Computed values

[DFT (PBE)] Bi3AsSe6, atomically thin sheet, +4.8% uniaxial strain along the shortest lattice vector: a-axis lattice constant = 4.278 Å, b lattice parameter = 7.037 Å, mean distance to the closest neighbouring atom = 2.802 Å, z_max − z_min of the atomic positions = 6.883 Å, shortest As nearest-neighbour distance = 2.482 Å, longest As–neighbour distance in the first coordination sphere = 3.175 Å
[DFT (PBE)] antifluorite Rb2O: average volume per atom = 27 Å^3/atom; vs experimental value: volume 25.52 Å³/atom (diffraction)
[DFT (PBEsol)] L11 PtCu (R-3m), (0001)-plane biaxial strain: -1% (remark: doubtful): density of electronic states g(E) within roughly 0.2 eV on either side of the Fermi level = 0.407 states/eV per atom
[SevenNet-l3i5+D3(BJ) (machine-learned potential)] B2 RbBr, uniaxial [110] strain of +1.5%: E_strained − E_unstrained = 0.477 meV atom⁻¹, σ_uniaxial (tensile > 0) = 0.287 GPa
[DFT-LDA] scandium gallium aluminum nitride (ScGaAlN3) (Imm2), +2% equibiaxial strain in (001), other strain components zero: calculated smallest direct gap = 2.187 eV
[DFT (PBEsol)] intermetallic NbMoPt6 (P-6m2): enthalpy of formation = -0.5 eV atom⁻¹
[DFT (PBE)] indium gallium aluminum arsenide (InGa4AlAs6) (P3m1): mass density = 4.875 g/cc, mean distance to the closest neighbouring atom = 2.508 Å, a-axis lattice constant = 4.102 Å, lattice parameter c = 20.34 Å, average As-site bond length (4 nearest neighbors) = 2.523 Å
[rSCAN] hafnium zirconium niobium oxide (HfZr2NbO8) (P2/m) (remark: doubtful: it includes the strain energy of another functional's geometry): enthalpy of formation = -3.5 eV atom⁻¹